First-principles data

tetragonal Bi3BrO4 (space group P4/mmm, No. 123)
functional: PBEsol
cell volume per atom: 18 Å3/atom
expt.: Bi3BrO4 (Pnna): volume 19.23 Å³/atom (diffraction)

hexagonal BaOSeZn (space group P6_3mc, No. 186), in the unit cell of BaZnOS
functional: r2SCAN+D3(BJ)
theoretical smallest direct gap: 2.888 eV

tetragonal AsMn2 (space group P4/nmm, No. 129)
functional: LAK
magnetization M: 2.5 μB/atom

rhombohedral AgF6K (space group R-3m, No. 166), at 3 gigapascals
functional: LDA
cell volume per atom: 12 Å3/atom

Ba3Cd3SbAs2H3 (space group R3)
functional: TM
cell volume per atom: 23 Å3/atom

cubic PTi3 (space group Pm-3n, No. 223)
functional: TM
average DOS within approximately ±0.2 eV of the Fermi level: 1.390 states/eV per atom

orthorhombic ordered Mg0.5Hg0.25Zn0.25Te (space group Pmm2, No. 25), (100) in-plane biaxial strain of +1.6%, no out-of-plane cell relaxation
functional: PBEsol
ΔE vs. the undeformed cell: 4.641 meV per atom
mean in-plane stress σ∥ (positive = tensile): 1.397 GPa

Sr2CAs2ClBr (space group Cm), -1.5% uniaxial strain along [010]
functional: r²SCAN
cell volume per atom: 30 Å3/atom

orthorhombic ordered Mo0.375W0.625 (space group Cmmm, No. 65)
functional: HSE06
average DOS within approximately ±0.2 eV of the Fermi level: 0.375 states/eV per atom

tetragonal ordered Cs0.5K0.5MgSb0.25As0.75 (space group I4mm, No. 107), -1.5% equibiaxial strain in (001)
functional: DD-r2SCANH
theoretical smallest direct gap: 2.134 eV

Rb2NbCl6 (space group Fm-3m)
functional: PBEsol
average DOS within approximately ±0.2 eV of the Fermi level: 1.072 states/eV per atom

L12 Co3Ti, -1.2% equibiaxial strain in (111)
functional: r²SCAN
remark: doubtful
lowest optical phonon frequency at Γ (imaginary shown as negative): 188.5 cm⁻¹